Calculated properties

In the lab, CoNi3 (alloy, Fm-3m) shows an ordered moment of 1.9 μB (for Co, neutron diffuse scattering). Within GGA-PBEsol, CoNi3 in Imm2, orthorhombic is found to have a density of states within about 0.2 eV of the Fermi level of 1.411 states/eV per atom, a mean Fermi velocity of 2.161 10⁵ m/s, a spin polarisation near the Fermi level of -77.36 %, a shear modulus (Hill average) of 98.55 GPa, a Young's modulus (Hill average) of 259.1 GPa and a largest spin moment on one atom of 1.740 μB.
Within r2SCAN+D4, Cu3Si2(0001) surface in R-3m, rhombohedral (9.8 Å thick film) is found to have a density of states within about 0.2 eV of the Fermi level of 0.408 states/eV per atom.
Within WC, BaAu2Ga2(100) surface in I4/mmm, tetragonal (4.5 Å thick film) is found to have a density of states within about 0.2 eV of the Fermi level of 0.731 states/eV per atom.
Sr3ZnIn in Cmcm, orthorhombic was studied in r²SCAN, where its density of states within about 0.2 eV of the Fermi level equals 0.588 states/eV per atom.
The (100) surface of Gd2BiO2 in I4/mmm (7.7 Å film) was studied in GGA-PBEsol (remark: doubtful), where its density of states within about 0.2 eV of the Fermi level equals 0.224 states/eV per atom and its spin polarisation near the Fermi level equals -17.40 %.
Within rev-vdW-DF2, BaPtAl2 in Cmcm, orthorhombic is found to have a density of states within about 0.2 eV of the Fermi level of 0.579 states/eV per atom.
Within rev-vdW-DF2, the (11-20) surface of ZrAgAl in P63/mmc (9.1 Å film) is found to have a density of states within about 0.2 eV of the Fermi level of 1.038 states/eV per atom.
Within r2SCAN+rVV10, Zr2Co2Al in Immm is found to have a density of states within about 0.2 eV of the Fermi level of 0.850 states/eV per atom.
Within GGA-PBEsol, YRh2Sn(100) surface in I4/mmm, tetragonal (6.7 Å thick film) (remark: doubtful) is found to have a density of states within about 0.2 eV of the Fermi level of 0.632 states/eV per atom.
Within LDA, Nb6MoRu(100) surface in I4/mmm, tetragonal (11.3 Å thick film) is found to have a density of states within about 0.2 eV of the Fermi level of 0.918 states/eV per atom.
Zr3AuC in Cmcm, orthorhombic was studied in GGA-PBEsol, where its density of states within about 0.2 eV of the Fermi level equals 0.595 states/eV per atom, its shear modulus (Hill average) equals 72.43 GPa, its Young's modulus (Hill average) equals 187.9 GPa, its Poisson's ratio (Hill average) equals 0.297, its longitudinal speed of sound in a polycrystal equals 5.250 km/s and its transverse speed of sound in a polycrystal equals 2.821 km/s.
Within r²SCAN, a (110) slab of MgYAuCu (~7 Å thick) (remark: doubtful) is found to have a density of states within about 0.2 eV of the Fermi level of 0.493 states/eV per atom.